At the LDA level, ordered WGe0.5Si1.5 (Cmmm) (remark: doubtful: it includes the strain energy of another functional's geometry) shows a formation energy of -0.3 eV/atom.
According to GGA-PBE, C1 Cr1 Nb1 (P2/m) (remark: doubtful: it includes the strain energy of another functional's geometry) has a formation energy of -0.3 eV/atom.
According to SevenNet-0 (machine-learned potential), ZrCoNiSi2 (I-4m2) has a formation energy of -0.8 eV/atom.
At the GGA-PBE level, Pb1 Se1 Sn1 Te1 (P1) shows a formation energy of -0.4 eV/atom.
According to MACE-MPA-0 (machine-learned potential), Cu1 Fe1 (R-3m) has a formation energy of 0.1 eV/atom. In the lab, Cu1 Fe1 (alloy, Fm-3m) shows a formation enthalpy of 25.99 kJ/mol (DSC heat of decomposition into Fe and Cu).
At the PW91 level, Hf2NbMoSi4 (Pmmm) (remark: doubtful: it includes the strain energy of another functional's geometry) shows a formation energy of -0.3 eV/atom.
According to GGA-PBE, I2 Lu1 (Fm-3m) has a formation energy of -1.1 eV/atom.
According to optB88-vdW, ordered In0.75Ga0.25Sb (R3m) (remark: doubtful: it includes the strain energy of another functional's geometry) has a formation energy of -0.1 eV/atom.
According to GGA-PBEsol, TiSiO4 (F222) has a formation energy of -2.8 eV/atom.
According to r²SCAN, cuprous aluminate (CuAlO2) (R3m) (remark: doubtful: it includes the strain energy of another functional's geometry) has a formation energy of -1.8 eV/atom.
At the SevenNet-l3i5 (machine-learned potential) level, In3 S1 Te2 (P-3m1) shows a formation energy of -0.3 eV/atom.
At the GGA-PBE level, HfZr4N5 (C2/m) shows a formation energy of -1.8 eV/atom.
At the GGA-PBE level, Co12 Sm2 Sn11 Tl1 (P-6m2) shows a formation energy of -0.1 eV/atom.
According to SevenNet-0 (machine-learned potential), dinickel silicide (Ni2Si) (I4/mmm) (remark: doubtful) has a formation energy of -0.4 eV/atom. When Ni2Si (Pnma) is measured, the formation enthalpy is -132 kJ/mol.
According to PET-OMat-S (machine-learned potential), ordered TiNbSi1.25Ge0.75 (Pm) has a formation energy of -0.4 eV/atom.
According to PET-OMat-S (machine-learned potential), Hg6 S2 Se3 Te1 (P2) has a formation energy of -0.1 eV/atom.
At the r2SCAN+D3(BJ) level, CuBiSCl2 (Cmcm) shows a formation energy of -0.8 eV/atom.
According to r²SCAN, MgCu2S2 (P-4m2) has a formation energy of -0.7 eV/atom.
At the r2SCAN+rVV10 level, CaMgCl4 (C2/m) (C2/m order with 50% unlike pairs) shows a formation energy of -2.5 eV/atom.
According to LDA, YZn5 (P6/mmm) has a formation energy of -0.3 eV/atom.
At the PBE+D3(BJ) level, S4 Sb1 V1 (P-6m2) shows a formation energy of -0.4 eV/atom.
At the LAK level, Co1 Fe1 Ni2 (R-3m) (remark: doubtful: it includes the strain energy of another functional's geometry) shows a formation energy of 0.1 eV/atom.
According to r²SCAN, As2 C1 Ca3 Ti1 (P-6m2) (remark: not the ground state; doubtful: it includes the strain energy of another functional's geometry) has a formation energy of -0.6 eV/atom.
At the PET-OMAD-S (machine-learned potential) level, Cu1 Ga1 Zn1 (Pmmm) shows a formation energy of 0.0 eV/atom.